GGA-PBE predicts that C15 yttrium dialuminide (+0.5% biaxial strain in the (001) plane) has a calculated band gap of 0.00 eV. When unstrained YAl2 (Fd-3m) is measured, the band gap is 0 eV (a metal, no gap). GGA-PBEsol gives WO3 in Pm-3m (-3% uniaxial strain along [110], other dimensions held) an energy relative to the unstrained cell of 17.15 meV/atom and a uniaxial stress, positive in tension of -13.32 GPa. GGA-PBE gives wurtzite CdTe in P63mc a bulk modulus of 36 GPa. In experiments on CdTe (cubic ZnS type, F-43m), the bulk modulus is 42 GPa (mean cation polyhedral modulus, equals crystal's by symmetry). RPBE gives Al2NP in P3m1 (-2.4% biaxial strain in the (0001) plane) a volume of 15.1 Å³ per atom. LDA predicts that K3SbCl6 in Fm-3m has a calculated smallest direct gap of 3.197 eV. SCAN predicts that Li8VO6 in R-3 (-1% biaxial strain in the (0001) plane) has a calculated band gap of 0.00 eV. GGA-PBEsol predicts that TiTa3NbC5 in R3m (-1% uniaxial strain along [0001]) has a calculated band gap of 0.00 eV. GGA-PBE gives WNb2C3 in P-3m1 (+1% biaxial strain in the (0001) plane) a volume of 11.1 Å³ per atom. r²SCAN predicts that CaMg2Bi2 in P-3m1 has a volume of 30.1 Å³ per atom. Experimentally, CaMg2Bi2 (P-3m1) has a volume of 29.76 Å³/atom (diffraction). GGA-PBE predicts that MgCdSn2O6 in R3 (at 9 GPa) has a lattice constant a of 5.379 Å, a lattice constant c of 14.16 Å, a density of 6.599 g/cm³, a mean distance to the nearest neighbour of 2.059 Å, a shortest distance from O to its first shell of neighbours of 2.038 Å and a longest distance from O to its first shell of neighbours of 2.187 Å. MACE-MPA-0 (machine-learned potential) gives germanium nitride (Ge3N4) in I-43d a Vickers hardness (empirical estimate) of 13.60 GPa, a longitudinal speed of sound in a polycrystal of 7.381 km/s, a transverse speed of sound in a polycrystal of 4.042 km/s and an elastic Debye temperature of 589.6 K. Experimentally, Ge3N4 (γ, spinel, Fd-3m) has a Vickers hardness of 28 GPa. PET-OMat-S (machine-learned potential) predicts that Zr2TiTaSi4 in Pmm2 (remark: without LO-TO splitting) has a top optical phonon of 382 cm⁻¹. HSE06@PBE gives Ruddlesden-Popper Ba2PbO4 in I4/mmm (+5.4% shear strain between [001] and [110]) a calculated band gap of 2.23 eV. Measurements on unstrained Ba2PbO4 (tetragonal, I4/mmm) find a band gap of 1.7 eV (powder). PBE+D3(BJ) gives NbPtTe4 in P2/m (on the lattice of VPtTe4) a mean distance to the nearest neighbour of 2.717 Å and a mean distance from the Nb site to its 6 nearest neighbours of 2.769 Å. rev-vdW-DF2 gives GeBi2Te4 in R-3m (+2% biaxial strain in the (0001) plane) a hole mass (harmonic mean over directions) of 0.087 m_e. MACE-MPA-0 (machine-learned potential) gives HfSn3Se8 in R-3m a lowest optical phonon at the zone centre (negative if imaginary) of 40.35 cm⁻¹. LDA predicts that CSi3 in Pm (remark: doubtful: it includes the strain energy of another functional's geometry) has an energy of formation of 0.28 eV per atom. PW91 gives WCo2 in P-3m1 a calculated band gap of 0.00 eV. GGA-PBEsol gives KCaBi in P4/nmm an energy of formation of -0.71 eV per atom. r²SCAN gives ZrTi2N3 in C2/m (+2.4% biaxial strain in the (010) plane) a density of states within about 0.4 eV of the Fermi level of 0.407 states/eV per atom, an energy relative to the unstrained cell of 19.15 meV/atom and a mean in-plane stress, positive in tension of 11.96 GPa. Stillinger-Weber (force field) gives Zn5SSe3Te in Imm2 a volume of 23.4 Å³ per atom. PBE+U gives Zn4Co6O13 in Fmm2 a lattice constant a of 12.04 Å, a lattice constant b of 12.05 Å and a lattice constant c of 8.529 Å. r²SCAN gives Pb3SeO6 in Cmcm (at 6 GPa) a calculated smallest direct gap of 2.033 eV. LDA gives TiCrRu2N2 in P4mm a volume of 10.6 Å³ per atom.